Computed values

We ran r²SCAN+rVV10 on SnGe2Se6 (C2/c) and found that its band gap pressure coefficient is -56.3 meV/GPa, its calculated dE_g/d ln V is 1.26 eV, its calculated volume deformation potential of the minimum direct band gap is 1.28 eV and its bulk modulus is 22.4 GPa. We ran r²SCAN+rVV10 on Nb2Se9 (C2/c) and found that its band gap pressure coefficient is -97.3 meV/GPa, its calculated dE_g/d ln V is 1.77 eV, its calculated volume deformation potential of the minimum direct band gap is 1.83 eV and its bulk modulus is 18.2 GPa. We ran r2SCAN meta-GGA on hexagonal H3O3Y (#176) and found that its band gap pressure coefficient is 29.0 meV/GPa, its calculated dE_g/d ln V is -2.31 eV, its calculated volume deformation potential of the minimum direct band gap is -2.31 eV and its bulk modulus is 79.7 GPa. When MnTe (P63/mmc) is measured, the bulk modulus is 54 GPa. When alpha-MnTe (#194) is calculated with r2SCAN meta-GGA, the band gap pressure coefficient is -68.1 meV/GPa, the calculated dE_g/d ln V is 3.69 eV, the calculated volume deformation potential of the minimum direct band gap is 2.42 eV, the d ln M/d ln V is 0.25 and the bulk modulus is 54.2 GPa. When C7H6BrN3O (P-1) is calculated with r²SCAN+rVV10, the band gap pressure coefficient is -114 meV/GPa, the calculated dE_g/d ln V is 1.63 eV, the calculated volume deformation potential of the minimum direct band gap is 1.44 eV and the bulk modulus is 14.3 GPa. When AuBi3O6 (#10) is calculated with r2SCAN meta-GGA, the band gap pressure coefficient is 22.7 meV/GPa, the calculated dE_g/d ln V is -1.85 eV, the calculated volume deformation potential of the minimum direct band gap is -1.85 eV and the bulk modulus is 81.5 GPa. When Cu3MgO4 (#25) is calculated with r2SCAN meta-GGA, the band gap pressure coefficient is -6.2 meV/GPa, the calculated dE_g/d ln V is 0.62 eV, the calculated volume deformation potential of the minimum direct band gap is 0.45 eV, the d ln M/d ln V is 0.13 and the bulk modulus is 99.2 GPa. When OSn (P4/nmm) is measured, the bulk modulus is 35 GPa (powder, energy-dispersive X-ray diffraction under pressure). We ran r²SCAN+rVV10 on OSn (#31) and found that its band gap pressure coefficient is -136 meV/GPa, its calculated dE_g/d ln V is 2.24 eV, its calculated volume deformation potential of the minimum direct band gap is 2.34 eV and its bulk modulus is 16.5 GPa. When SSeSi (#14) is calculated with r²SCAN+rVV10, the band gap pressure coefficient is -178 meV/GPa, the calculated dE_g/d ln V is 2.69 eV, the calculated volume deformation potential of the minimum direct band gap is 3.00 eV and the bulk modulus is 15.1 GPa. When P2S3 (#31) is calculated with r²SCAN+rVV10, the band gap pressure coefficient is -62.8 meV/GPa, the calculated dE_g/d ln V is 0.87 eV, the calculated volume deformation potential of the minimum direct band gap is 0.84 eV and the bulk modulus is 13.8 GPa. When AlF6H6KO2 (#205) is calculated with r2SCAN meta-GGA, the band gap pressure coefficient is 128 meV/GPa, the calculated dE_g/d ln V is -4.52 eV, the calculated volume deformation potential of the minimum direct band gap is -4.44 eV and the bulk modulus is 35.2 GPa. We ran r²SCAN+rVV10 on C4H7ONICl (P-1) and found that its band gap pressure coefficient is -24.0 meV/GPa, its calculated dE_g/d ln V is 0.27 eV, its calculated volume deformation potential of the minimum direct band gap is 0.28 eV and its bulk modulus is 11.1 GPa. We ran r²SCAN+U on GaMoO8Sr4 (#65) and found that its band gap pressure coefficient is 2.4 meV/GPa, its calculated dE_g/d ln V is -0.32 eV, its calculated volume deformation potential of the minimum direct band gap is -0.32 eV, its d ln M/d ln V is 0.16 and its bulk modulus is 133 GPa. We ran r2SCAN meta-GGA on BeSe2Zn (#156) and found that its band gap pressure coefficient is 58.4 meV/GPa, its calculated dE_g/d ln V is -4.11 eV, its calculated volume deformation potential of the minimum direct band gap is -4.11 eV and its bulk modulus is 70.4 GPa. When Na2Re3S6 (#15) is calculated with r2SCAN meta-GGA, the band gap pressure coefficient is 5.0 meV/GPa, the calculated dE_g/d ln V is -0.20 eV, the calculated volume deformation potential of the minimum direct band gap is -0.20 eV and the bulk modulus is 39.9 GPa. We ran r²SCAN+U on F6HfMn (#148) and found that its band gap pressure coefficient is -11.6 meV/GPa, its calculated dE_g/d ln V is 0.06 eV, its calculated volume deformation potential of the minimum direct band gap is -0.30 eV, its d ln M/d ln V is 0.00 and its bulk modulus is 5.3 GPa. We ran r²SCAN+rVV10 on C12H10N2S2Sn (#2) and found that its band gap pressure coefficient is -86.3 meV/GPa, its calculated dE_g/d ln V is 0.99 eV, its calculated volume deformation potential of the minimum direct band gap is 0.82 eV and its bulk modulus is 11.4 GPa. When O12S3SnZn (#161) is calculated with r2SCAN meta-GGA, the band gap pressure coefficient is 218 meV/GPa, the calculated dE_g/d ln V is -7.97 eV, the calculated volume deformation potential of the minimum direct band gap is -7.97 eV and the bulk modulus is 36.5 GPa. We ran r2SCAN meta-GGA on Ba3HfZr2O9 (P-3m1) and found that its band gap pressure coefficient is 15.7 meV/GPa, its calculated dE_g/d ln V is -2.61 eV, its calculated volume deformation potential of the minimum direct band gap is -1.37 eV and its bulk modulus is 166 GPa. We ran r²SCAN+U on F8Mg2NiSr (#65) and found that its band gap pressure coefficient is 20.7 meV/GPa, its calculated dE_g/d ln V is -1.92 eV, its calculated volume deformation potential of the minimum direct band gap is -1.92 eV, its d ln M/d ln V is -0.02 and its bulk modulus is 92.5 GPa. We ran r2SCAN meta-GGA on Ag2S4SiZn (#31) and found that its band gap pressure coefficient is 49.6 meV/GPa, its calculated dE_g/d ln V is -3.28 eV, its calculated volume deformation potential of the minimum direct band gap is -3.28 eV and its bulk modulus is 66.1 GPa. We ran r2SCAN meta-GGA on MgNbRuAl (F-43m) and found that its band gap pressure coefficient is -5.9 meV/GPa, its calculated dE_g/d ln V is 0.96 eV, its calculated volume deformation potential of the minimum direct band gap is 1.13 eV and its bulk modulus is 164 GPa. We ran r2SCAN meta-GGA on Ba2NbO6Y (#12) and found that its band gap pressure coefficient is 19.9 meV/GPa, its calculated dE_g/d ln V is -2.87 eV, its calculated volume deformation potential of the minimum direct band gap is -3.00 eV and its bulk modulus is 144 GPa. We ran r²SCAN+rVV10 on C2H4CuN8O2 (#2) and found that its band gap pressure coefficient is 6.0 meV/GPa, its calculated dE_g/d ln V is -0.18 eV, its calculated volume deformation potential of the minimum direct band gap is -0.21 eV, its d ln M/d ln V is 0.00 and its bulk modulus is 30.1 GPa. When Ca2HfZrN4 (P2/m) is calculated with r2SCAN meta-GGA, the band gap pressure coefficient is -9.0 meV/GPa, the calculated dE_g/d ln V is 1.60 eV, the calculated volume deformation potential of the minimum direct band gap is 1.65 eV and the bulk modulus is 178 GPa. We ran r2SCAN meta-GGA on Al5La2O24Sr6Ta3 (#166) and found that its band gap pressure coefficient is 6.7 meV/GPa, its calculated dE_g/d ln V is -1.29 eV and its bulk modulus is 192 GPa. We ran r2SCAN meta-GGA on AgO4PtRh (#74) and found that its band gap pressure coefficient is 9.1 meV/GPa, its calculated dE_g/d ln V is -1.52 eV, its calculated volume deformation potential of the minimum direct band gap is -1.52 eV and its bulk modulus is 167 GPa. We ran r²SCAN+rVV10 on C8H24Ge4MnN2S10 (#82) and found that its band gap pressure coefficient is -71.9 meV/GPa, its calculated dE_g/d ln V is 1.30 eV, its calculated volume deformation potential of the minimum direct band gap is 1.34 eV, its d ln M/d ln V is 0.02 and its bulk modulus is 18.1 GPa. When Cu3K3P2 (#166) is calculated with r2SCAN meta-GGA, the band gap pressure coefficient is -51.2 meV/GPa, the calculated dE_g/d ln V is 1.51 eV and the bulk modulus is 29.4 GPa. When AuCu3F8 (#2) is calculated with r2SCAN meta-GGA, the band gap pressure coefficient is -53.4 meV/GPa, the calculated dE_g/d ln V is 0.91 eV, the calculated volume deformation potential of the minimum direct band gap is 0.94 eV, the d ln M/d ln V is -0.15 and the bulk modulus is 17.0 GPa. We ran r2SCAN meta-GGA on AsNbO6Sr (#149) and found that its band gap pressure coefficient is 15.2 meV/GPa, its calculated dE_g/d ln V is -1.49 eV, its calculated volume deformation potential of the minimum direct band gap is -0.65 eV and its bulk modulus is 98.0 GPa. We ran r²SCAN+rVV10 on AsBa6P3 (#146) and found that its band gap pressure coefficient is 81.3 meV/GPa, its calculated dE_g/d ln V is -2.32 eV, its calculated volume deformation potential of the minimum direct band gap is -2.04 eV and its bulk modulus is 28.6 GPa.